Calculated properties

Crystal, Symmetry, System, Functional, Remark, Result, experiment
cubic Mn, Fm-3m, -, DFT-PBE, doubtful, "near-Fermi-level density of states (DOS, window half-width ≈ 0.2 eV) 1.485 states/eV per atom; ⟨vF⟩ 3.980 10⁵ m/s", -
HfTiN2, C2/m, +2.4% biaxial strain in the (001) plane, DFT-r2SCAN, -, calculated electronic band gap 0.0 eV, -
trigonal AlIn2NSb2, P3m1, -, DFT-PBEsol, -, crystallographic density Dx 5.559 g/cm³; nearest-neighbor distance averaged over all atoms 2.376 Å; a-axis length 4.133 Å; unit-cell parameter c 10.38 Å; average distance from the N site to its 4 nearest neighbors 2.289 Å, -
orthorhombic AlB5N3P3, Amm2, under 1.5 GPa pressure, GFN1-xTB (tight binding), -, "near-Fermi-level density of states (DOS, window half-width ≈ 0.4 eV) 0.234 states/eV per atom", -
TiOS, Cmmm, -, DFT-r2SCAN, doubtful: it includes the strain energy of another functional's geometry, formation energy -2.3 eV atom⁻¹, -
LaBiGa2O6, P4/mmm, -, HSE06@PBE, -, calculated electronic band gap 3.9 eV, -
rhombohedral Ge4TeSe3, R3m, -, DFT (LDA), -, lowest q = 0 optical phonon frequency ν_opt (minus sign if imaginary) 58.22 1/cm, -
trigonal Ti3SnPb2O9, P-3m1, -, DFT-PBEsol, -, hole effective mass (harmonic mean over directions) 0.404 m₀; G_VRH 96.20 GPa; Hill-averaged Young's modulus 247.0 GPa; C11 320.3 GPa; C12 126.3 GPa, -
monoclinic W3TaTi4C4, Cm, -, DFT-PBEsol, -, formation energy -0.5 eV atom⁻¹, -
monoclinic SiCO4, P2, +1.5% (001) biaxial strain, SevenNet-0 (machine-learned potential), without LO-TO splitting, ω_max(Γ) 1218 1/cm, -
zinc-blende GaAs, F-43m, -1% biaxial strain in the (110) plane, GFN1-xTB (tight binding), -, volume per atom 24 Å³ per atom, unstrained GaAs (F-43m): volume 22.59 Å³/atom (diffraction)
rhombohedral Al2BiLaO6, R32, -1.5% (0001) biaxial strain, DFT-PBE, -, lattice strain Δd/d0 of the (0001) planes 0.770 %, -
tetragonal In5Au2, I4/mmm, under 8 GPa pressure, DFT-r2SCAN, doubtful, "near-Fermi-level density of states (DOS, window half-width ≈ 0.2 eV) 0.353 states/eV per atom", -
trigonal Ti3CN2, P-3m1, +0.5% (11-20) biaxial strain, PET-OMAD-S (machine-learned potential), -, volume per atom 10 Å³ per atom, -
ZnO, -, uniaxial strain ε = -2% along [0001], Tersoff (force field), -, volume per atom 12 Å³ per atom, "unstrained ZnO (P63mc): volume 11.90 Å³/atom (298 K, diffraction)"
InGaSb2, P3m1, +1% biaxial strain in the (0001) plane, WC, -, lowest q = 0 optical phonon frequency ν_opt (minus sign if imaginary) 32.11 1/cm, -